{"formula": "hexagonal Sr2Pd5Cd5", "sg": "P-6m2, No. 187", "case": "+2.4% biaxial strain in the (0001) plane, other dimensions held", "xc": "DFT (PBE)", "DOS within ~0.4 eV of EF [states/eV per atom]": 0.423, "energy difference ΔE with respect to the unstrained lattice [meV per atom]": 9.893, "mean in-plane normal stress in the tension-positive convention [GPa]": 2.986}
{"formula": "orthorhombic NbW2MoSe8", "sg": "Pmm2, No. 25", "case": "+1.5% biaxial strain in the (010) plane, other dimensions held", "xc": "DFT (PBE)", "remark": "doubtful: the average over energy may be far from the value at the Fermi level itself, and can even change the other way", "DOS within ~0.4 eV of EF [states/eV per atom]": 0.252}
{"formula": "tetragonal SrMnSO2", "sg": "P4/mmm, No. 123", "xc": "r2SCAN meta-GGA", "DOS within ~0.4 eV of EF [states/eV per atom]": 0.239, "highest spin magnetic moment among all atomic sites [Bohr magnetons]": 2.749}
{"formula": "monoclinic ScBAs2", "sg": "Cm, No. 8", "xc": "DFT-LDA", "DOS within ~0.4 eV of EF [states/eV per atom]": 0.257}
{"formula": "monoclinic Mo3ReS6Se2", "sg": "Cm, No. 8", "case": "-2.25% biaxial strain in the (100) plane", "xc": "DFT-LDA", "DOS within ~0.4 eV of EF [states/eV per atom]": 0.215}
{"formula": "monoclinic Zr2TiN3", "sg": "P21/m, No. 11", "xc": "DFT (PBEsol)", "DOS within ~0.4 eV of EF [states/eV per atom]": 0.360}
{"formula": "orthorhombic AuAg9In2", "sg": "Cmmm, No. 65", "case": "-0.8% uniaxial strain along [100]", "xc": "DFT (PBEsol)", "DOS within ~0.4 eV of EF [states/eV per atom]": 0.288, "axial stress under uniaxial loading (tensile positive) [GPa]": -1.115}
{"formula": "orthorhombic MgFeO2", "sg": "Pmmm, No. 47", "case": "+1% biaxial strain in the (001) plane", "xc": "DFT (PBEsol)", "remark": "doubtful", "DOS within ~0.4 eV of EF [states/eV per atom]": 0.700}
{"formula": "trigonal ordered Ta0.5Nb0.5N", "sg": "P321, No. 150", "case": "-1.5% uniaxial strain along [1-100]", "xc": "DFT (PBEsol)", "DOS within ~0.4 eV of EF [states/eV per atom]": 0.121, "energy difference ΔE with respect to the unstrained lattice [meV per atom]": 3.576, "axial stress under uniaxial loading (tensile positive) [GPa]": -6.646}
{"formula": "HfTiV2O8", "sg": "P2", "xc": "DFT (PBEsol)", "DOS within ~0.4 eV of EF [states/eV per atom]": 0.385, "electron spin polarization in an energy window around EF [%]": 93.66, "highest spin magnetic moment among all atomic sites [Bohr magnetons]": 1.047}
{"formula": "tetragonal Mn3SnC", "sg": "P-4m2, No. 115", "xc": "LAK", "DOS within ~0.4 eV of EF [states/eV per atom]": 0.459, "highest spin magnetic moment among all atomic sites [Bohr magnetons]": 3.220, "measured": "Mn3SnC (cubic antiperovskite, Pm-3m): ordered moment 2.4 μB (powder, for Mn, neutron diffraction)"}
{"formula": "monoclinic NbWTi2O8", "sg": "Pm, No. 6", "case": "+2.4% biaxial strain in the (100) plane", "xc": "DFT (PBEsol)", "DOS within ~0.4 eV of EF [states/eV per atom]": 0.480, "energy difference ΔE with respect to the unstrained lattice [meV per atom]": 10.48, "mean in-plane normal stress in the tension-positive convention [GPa]": 6.568}
{"formula": "orthorhombic PdSeS", "sg": "Pca21, No. 29", "case": "-1% biaxial strain in the (001) plane", "xc": "rev-vdW-DF2", "DOS within ~0.4 eV of EF [states/eV per atom]": 0.150, "energy difference ΔE with respect to the unstrained lattice [meV per atom]": 1.247, "mean in-plane normal stress in the tension-positive convention [GPa]": -1.190}
{"formula": "WMoN2", "sg": "P3m1", "case": "P3m1 order with 12% unlike pairs", "xc": "DFT (PBE)", "DOS within ~0.4 eV of EF [states/eV per atom]": 0.385}
{"formula": "orthorhombic ordered WGe0.25Si1.75", "sg": "Amm2, No. 38", "case": "at 4 GPa", "xc": "LAK", "DOS within ~0.4 eV of EF [states/eV per atom]": 0.089}
{"formula": "monoclinic HfTaSi2O8", "sg": "C2/m, No. 12", "xc": "DFT-LDA", "remark": "doubtful", "DOS within ~0.4 eV of EF [states/eV per atom]": 0.089}